Simulation summary

LaPtSn [#187] (under biaxial strain of -1.2% in the (11-20) plane) was studied in HSEsol, where its calculated band gap equals 0.0 eV.
Within HISS, 1T-vanadium diselenide (+4.5% shear, axes [1-100] and [11-20]) is found to have a calculated band gap of 0.0 eV.
Tl2HSBr [#11] (-2% uniaxial strain parallel to [100]) was studied in LDA, where its calculated band gap equals 1.5 eV.
BaBiSe3 [C2/m] was studied in HSE06, where its calculated band gap equals 1.4 eV. Experimentally, BaBiSe3 (orthorhombic BaBiSe3 type, P212121) has a band gap of 0.9 eV (powder, 300 K, diffuse reflectance).
Within HSE06, SrMg2H6 [P-31m] (-1.5% biaxial strain in the (11-20) plane) is found to have a calculated band gap of 4.0 eV.
TaNb2C3 [#129] was studied in PBEsol, where its calculated band gap equals 0.0 eV.
Within DD-r2SCANH, ordered Hg0.5Zn0.5S0.5Te0.5 [#24] (+1.5% uniaxial strain parallel to [001]) is found to have a calculated band gap of 1.2 eV.
ordered Mg0.5Zn0.5SnAs2 [#82] (biaxially strained by +2% in the (100) plane, cell otherwise fixed) was studied in r2SCAN, where its calculated band gap equals 0.4 eV.
Within PBEsol, MgRuO4 [#30] (under biaxial strain of +1.6% in the (001) plane) is found to have a calculated band gap of 0.0 eV.
Within DD-r2SCANH, ordered In0.2Ga0.2Al0.6Sb [#44] is found to have a calculated band gap of 1.3 eV.
Within MS2, RbKPdBr3Cl [#6] is found to have a calculated band gap of 1.8 eV.
2H-tungsten disulfide (+1% uniaxial strain parallel to [11-20]) was studied in HSE06+D3(BJ), where its calculated band gap equals 1.6 eV. Measurements on WS2 (P63/mmc) find a band gap of 1.3 eV (single crystal, p-type).
KCa2InCl6 [#146] was studied in HLE17, where its calculated band gap equals 4.9 eV.
Within HSE06, Ge5SnS5Te [#156] (under biaxial strain of -3.6% in the (0001) plane) is found to have a calculated band gap of 0.0 eV.
Within r2SCANh, ordered NaInS1.5Se0.5 [#5] is found to have a calculated band gap of 3.0 eV. Experimentally, NaInS1.5Se0.5 (alloy, R-3m) has a band gap of 2.89 eV (optical reflectance).
ordered Cd0.25Zn0.75Te [#115] (under biaxial strain of -1.6% in the (001) plane) was studied in r2SCAN, where its calculated band gap equals 1.5 eV.